DFT results

At the PW91+SOC level, Li substituting for Cu (next to 2 Au and 6 Bi) in AuCu2Bi3 [P-3m1] (25% Li) shows an average DOS within approximately ±0.4 eV of the Fermi level of 0.437 states/eV per atom. At the PBE0@PBE level, the (0001) surface of β-Si3N4 [P63/m] (7.3 Å film) shows a conduction band minimum below the vacuum level of 2.98 eV. Experimentally, Si3N4 (amorphous) has an electron affinity of 2 eV. According to AM05, a neutral C vacancy in Si3C [P-4m2] (under +1.2% of biaxial strain in the (001) plane, 32-atom cell) has an average DOS within approximately ±0.4 eV of the Fermi level of 0.190 states/eV per atom. According to rSCAN, Ti5Si3 [P63/mcm] has an average DOS within approximately ±0.4 eV of the Fermi level of 0.626 states/eV per atom. At the DFT (r2SCAN) level, a (110)-oriented fluorite-type LuH2 surface [Fm-3m] (3.5 Å film) shows a theoretical band gap of 0.00 eV. When bulk LuH2 (cubic fluorite, Fm-3m) is measured, the band gap is 0 eV (metallic, no gap). According to MACE-MPA-0 (machine-learned potential), K4OI2 [I4/mmm] has a volume per atom of 36.0 Å³/atom. According to DFT (LDA), a (11-20)-oriented ordered Ga0.5Al0.5As0.75Sb0.25 surface [R3m] (10.4 Å film) has a theoretical minimum direct band gap of 0.675 eV. At the DFT-PBEsol level, a (001) film of FeCo3 (about 8 Å thick ({111} on the underlying cubic axes)) shows an average DOS within approximately ±0.2 eV of the Fermi level of 1.090 states/eV per atom, an electron spin polarization in an energy window around EF of -66.21 % and a max. atomic spin moment ms of 2.650 μB.